8H-ZnS (-3% biaxial strain parallel to (0001), zero out-of-plane strain) was studied in HSE06@PBE, where its calculated band gap Eg equals 3.40 eV. Experimentally, unstrained ZnS (8H, P63mc) has a band gap of 3.83 eV.
ZrSSe (P3̄m1, #164) was studied in LDA, where its calculated band gap Eg equals 0.00 eV. In experiments on it, the band gap is 1.46 eV (single crystal, n-type, approximate).
Mn6PtNiN2 (P4/mmm) was studied in RPBE, where its calculated band gap Eg equals 0.00 eV.
Within revPBE, Ba₂BiPbS₆ (C2/m, #12) is found to have a calculated band gap Eg of 0.00 eV.
γ′-Ni₃Al (under 4 GPa pressure) was studied in LDA, where its calculated band gap Eg equals 0.00 eV. Measurements on Ni3Al (Cu3Au type, Pm-3m) at ambient pressure find a band gap of 0 eV (a metal, no gap).
Within GW (G0W0@PBEsol), ordered In₀.₂₅Al₀.₇₅N (Pm, #6) is found to have a calculated band gap Eg of 3.22 eV.
AgTi₃Se₆ (P3̄m1, #164) was studied in PBE+D3(BJ), where its calculated band gap Eg equals 0.00 eV.
SnGe₃Si₂N₈ (Pm, #6) was studied in HSE06@PBE, where its calculated band gap Eg equals 3.88 eV.
Pb₂ZrHfO₆ (I4mm, #107) was studied in WC, where its calculated band gap Eg equals 2.12 eV.
Within PBE, Ba₃ZrTi₂O₉ (Cmmm, #65) (-0.8% uniaxial strain parallel to [100]) is found to have a calculated band gap Eg of 1.97 eV.
PbHfO3 (P4mm) was studied in revPBE, where its calculated band gap Eg equals 2.38 eV. In the lab, PbHfO3 (perovskite, Pbam) shows a band gap of 3.4 eV (optical measurement).
ordered ZrS₁.₅Se₀.₅ (P3m1, #156) was studied in PBE, where its calculated band gap Eg equals 0.44 eV.
Within PBEsol, SnGeO4 (P21/c) is found to have a calculated band gap Eg of 1.03 eV.
Within PBEsol, SnWO5 (I4mm) (at 20 GPa) (remark: doubtful: the gap is so narrow that the bands may be crossed or inverted) is found to have a calculated band gap Eg of 0.14 eV.
Within r2SCAN+rVV10, Hf3ZrO8 (I-42m) is found to have a calculated band gap Eg of 5.02 eV.
Within r2SCAN+SOC, Ba10InAl10Sb (Pmm2) is found to have a calculated band gap Eg of 0.00 eV.
Within TPSS, Hg2SSe (R-3m) is found to have a calculated band gap Eg of 0.00 eV.
Within HSE06@PBE, a sheet of Sb₂SeTe₂ (+3% uniaxial strain along the shortest lattice vector, other dimensions fixed) is found to have a calculated band gap Eg of 0.82 eV.
Li₂AgCl₃ (C2/m, #12) was studied in HSE06@PBE, where its calculated band gap Eg equals 4.52 eV.
wurtzite InP was studied in r2SCANh, where its calculated band gap Eg equals 1.44 eV. When InP (P63mc) is measured, the band gap is 1.42 eV (nanostructure, 300 K, photoluminescence).
Within HSE06@PBE, BaSrMg₄Bi₄ (P3̄m1, #164) (+2.4% uniaxial strain parallel to [11̄00]) is found to have a calculated band gap Eg of 0.89 eV.
Within r2SCAN, BaAlBO₃F₂ (P6̄2c, #190) (+1.5% uniaxial strain parallel to [0001]) is found to have a calculated band gap Eg of 7.12 eV. When unstrained BaAlBO3F2 (P-62c) is measured, the optical gap is 7.52 eV (UV absorption edge).
Within GW (G0W0@PBE), W2STe3 (P3m1) is found to have a calculated band gap Eg of 0.81 eV.
IrCuAl₄ (P4/mmm, #123) was studied in r2SCAN, where its calculated band gap Eg equals 0.00 eV.
K₃AgCr₂O₈ (P3̄m1, #164) (sheared by +1.12% between the [0001] and [11̄00] axes) was studied in PBE (remark: doubtful: the cell may not be fully relaxed), where its calculated band gap Eg equals 2.25 eV.
Within HSE06@PBE, rock-salt SrTe (Fm-3m) (+1.6% biaxial strain in the (001) plane) is found to have a calculated band gap Eg of 2.45 eV. When unstrained SrTe (Fm-3m) is measured, the smallest direct gap is 3.6 eV (optical spectroscopy).
ordered Si₀.₅Ge₀.₅ (P3m1, #156) (sheared by +0.75% between the [11̄00] and [0001] axes) was studied in HSE06@PBE (remark: doubtful: the k-points may have missed a band edge, or a crossing of bands), where its calculated band gap Eg equals 0.87 eV. In experiments on Si0.5Ge0.5 (alloy, amorphous), the optical gap is 1.45 eV (film, hydrogenated a-Si,Ge:H, about 50 at.% Ge, glow discharge, Tauc plot).
Ga2Al3BN6 (P3m1) was studied in HSE06, where its calculated band gap Eg equals 4.02 eV.
Within optB86b-vdW, 12R-PbI2 (R-3m) is found to have a calculated band gap Eg of 2.12 eV. Experiment gives PbI2 (P-3m1) a band gap of 2.32 eV (298 K, direct).
ZnGeN₂ (R3m, #160) (+1.6% biaxial strain parallel to (0001), zero out-of-plane strain) was studied in PBEsol0, where its calculated band gap Eg equals 0.97 eV. As measured, unstrained ZnGeN2 (Pna21) has a band gap of 3.2 eV.
Within PBE+D4, HgCdSTe (P3m1, #156) is found to have a calculated band gap Eg of 0.00 eV.
CuInSn (Amm2) was studied in PBEsol, where its calculated band gap Eg equals 0.00 eV.